Simulation summary

Compound; Symmetry; Case; Functional; Remark; Result; experiment
ordered CsNbI1.5Br1.5; Amm2; Se dopant on an I site (5-fold site), sublattice concentration 1/9; MACE-MPA-0+D3(BJ) (machine-learned potential); -; substitution energy -0.28 eV; -
Zr3CN2; Immm; -; PET-OMat-S (machine-learned potential); -; formation energy -1.56 eV per atom; -
Bi2Te3; -; neutral Bi vacancy in a sheet, 35-atom cell; PBEsol; -; "height between the outermost atoms 7.491 Å; mean outward shift of the defect site's first shell of neighbours -0.363 Å; largest shift of a host atom 0.690 Å"; -
NbH; -; (001) film, about 8 Å thick, with Br for the outermost H; PBEsol; -; "height between the outermost atoms 9.209 Å; distance from a replaced site to the nearest atom of the rest of the film 2.740 Å"; -
Nb3Sb; Pm-3n; -; LAK; -; volume 19.4 Å³ per atom; volume = 18.24 Å³/atom (diffraction)
ordered In0.5Ga0.5N; Cm; (010) face, 6.7 Å slab; vdW-DF2; -; calculated band gap 0.89 eV; In0.5Ga0.5N (alloy, wurtzite, P63mc): band gap = 1.75 eV (film, 295 K, optical absorption)
ordered Cd0.5Hg0.5S0.5Te0.5; R3m; -; r2SCAN; -; calculated gap between filled and empty levels 0.000 eV; -
NiPdGe; P4/nmm; (100) face, 9.0 Å slab; PET-OMat-S (machine-learned potential); -; surface energy 1.44 J/m²; -
lithium calcium germanate; I-42m; (100) face, 12.8 Å slab; PBE; doubtful: it includes the strain energy of another functional's geometry; surface energy 0.95 J/m²; -
SnHfSiGeO8; Cm; -; r2SCAN; doubtful: it includes the strain energy of another functional's geometry; formation energy -2.53 eV per atom; -
AlAgPtCo; F-43m; (110) face, 4.3 Å slab; EAM (force field); -; surface energy 1.23 J/m²; -
corundum vanadium sesquioxide; R-3c; (0001) face, 4.7 Å slab; PBEsol; -; "density of states within about 0.2 eV of the Fermi level 0.722 states/eV per atom; spin polarisation near the Fermi level 65.45 %"; -
Mg2Sn2As3; R3m; -; PBE; -; density of states within about 0.4 eV of the Fermi level 0.374 states/eV per atom; -
AuTlSe2; I-4m2; (100) surface, 5.5 Å film; LDA; doubtful: it includes the strain energy of another functional's geometry; surface energy 0.30 J/m²; -
AlGaSr; P-6m2; -; PBEsol; -; formation energy -0.36 eV per atom; -
alpha-quartz silica; -; (0001) face, 9.1 Å slab; HSE06@PBE; -; electron affinity 4.12 eV; SiO2 (phase not stated): electron affinity = 0.9 eV
calcium fluoride; I4/mmm; neutral Cu at an interstitial site, (001) biaxial strain ε = +1%, 24-atom cell, Ca-rich limit; PBE+D4; doubtful: it includes the strain energy of another functional's geometry; formation energy 5.40 eV; -
GaTeCl; Pnnm; isolated sheet, thickness of 3 layers; r2SCAN+D3(BJ); -; electron affinity 4.22 eV; -
NiCoSi2; P21; (001) face, 4.4 Å slab; PBE; -; density of states within about 0.2 eV of the Fermi level 0.545 states/eV per atom; -
Ti2Mo2C3; R3m; neutral C vacancy (site 2 of 3), 28-atom cell; PBEsol; -; "mean outward shift of the defect site's first shell of neighbours 0.026 Å; largest shift of a host atom 0.075 Å"; -
NiPtGe2; P21/m; (010) face, 7.2 Å slab; PBE+rVV10L; doubtful: it includes the strain energy of another functional's geometry; surface energy 1.55 J/m²; -
chalcopyrite copper aluminum disulfide; -; (110) face, 5.7 Å slab; PBEsol; -; ionization potential 5.74 eV; -
Ga2In4P3Sb3; P3m1; -; PBE; -; calculated gap between filled and empty levels 0.034 eV; -
ordered CdSi0.5Ge0.5As2; I-4; -; SevenNet-0 (machine-learned potential); -; formation energy -0.12 eV per atom; -